First-principles data

O4 Pd1 Se1 (C2/c) | hybrid DFT (HSE06) | calculated E$_{gap}$ 3.30 eV
MgSeO4 (Cmcm) | hybrid DFT (HSE06) | calculated E$_{gap}$ 5.36 eV
O6 Sn3 W1 (P6$_{3}$) | hybrid DFT (HSE06) | calculated E$_{gap}$ 2.57 eV
Al1 Ga1 Te3 (Cc) | hybrid DFT (HSE06) | calculated E$_{gap}$ 1.42 eV
Cu2 Rb1 S4 V1 (Ama2) | an optimally tuned hybrid with spin-orbit coupling | calculated E$_{gap}$ 2.52 eV [measured: band gap = 1.45 eV (optical measurement)]
Ba2 O5 Sc2 (Ima2) | PBE0 | calculated E$_{gap}$ 5.03 eV
Cs7 I3 O2 (Cmmm) | hybrid DFT (HSE06) | calculated E$_{gap}$ 1.98 eV
C2 Ga1 Ti4 (P6$_{3}$/mmc) | r²SCAN+rVV10 | calculated E$_{gap}$ 0.00 eV